PBE run on PZT 60/40 (Pb5Zr3Ti2O15) (space group R3m, No. 160), (0001) in-plane biaxial strain of +2.4%, no out-of-plane cell relaxation finished: mean NN distance = 2.077 Å, shortest O–X distance (X in the first shell) = 1.878 Å, maximum first-shell bond length around oxygen = 2.436 Å
PBEsol run on Pb2SiN4 (space group Pm, No. 6) finished: mean atomic volume = 14.8 Å³ per atom
PBE run on Nb3Fe2Ga6 (space group Pmmn, No. 59) finished: magnetization M = 0.00 μB per atom
PBEsol run on Co5Ni2Cu (space group P3m1, No. 156) finished: theoretical energy gap = 0.00 eV
PBE run on copper indium oxide (CuInO2) (space group R3m, No. 160), uniaxially strained by -0.75% along [11-20] finished: mean atomic volume = 14.3 Å³ per atom [expt.: unstrained CuInO2 (R-3m): volume 13.60 Å³/atom (diffraction)]
PBEsol run on TaWMo3As5 (space group P3m1), on the lattice of TaWMo3P5 finished: electronic DOS in a window of about ±0.2 eV centered on the Fermi energy = 0.392 states/eV per atom
rev-vdW-DF2 run on InAgO (space group P4/mmm) finished: electronic DOS in a window of about ±0.2 eV centered on the Fermi energy = 0.179 states/eV per atom, ⟨vF⟩ = 6.440 10⁵ m/s, c11 = 82.80 GPa, c12 = 68.81 GPa, c13 = 48.46 GPa, c33 = 187.0 GPa
PBE run on BaCu3Ga4 (space group P4/mmm), +1.5% biaxial strain in the (001) plane, other dimensions held finished: electronic DOS in a window of about ±0.2 eV centered on the Fermi energy = 0.456 states/eV per atom, energy relative to the unstrained structure = 3.347 meV atom⁻¹, ⟨σ∥⟩ (tension positive) = 1.794 GPa